Calculated properties

compound	space group	system	method	volume [Å³/atom]	experiment
MnVSi2 (manganese vanadium silicide)	P2_1	-2.4% strain applied along the [010] axis	MACE-MPA-0 (machine-learned potential)	12	-
ordered CoGe0.4Si0.6	P4/mmm	under an applied pressure of 2 GPa	PET-OMat-S (machine-learned potential)	11	-
YSc4N5 (yttrium scandium nitride)	R-3m	+0.5% strain applied along the [0001] axis	MACE-MPA-0+D3(BJ) (machine-learned potential)	12	-
KFeCr2O8	C2/m	+2% biaxial strain in the (001) plane	PBE	16	-
BiPd	Cmc21	-	SevenNet-l3i5 (machine-learned potential)	22	volume 20.90 Å³/atom (diffraction)
MgB2Si2	Pnnm	-	PBE	14	-
InGa5N6 (indium gallium nitride)	Cm	under biaxial strain of -1% in the (001) plane	PBE	12	-
D03-ordered Fe3Al	-	-	MACE-MPA-0 (machine-learned potential)	12	-
HfTaTi2O8	Pmmm	+1% biaxial strain in the (001) plane	PBEsol	11	-
Pt2CuAl6 intermetallic	I4/mmm	-	MACE-MPA-0 (machine-learned potential)	17	-
TaMo intermetallic	Cmmm	under biaxial strain of +0.75% in the (100) plane	PBE	17	-
ordered Ge0.125Si0.875	Cmm2	under an applied pressure of 4.5 GPa	Tersoff (force field)	21	-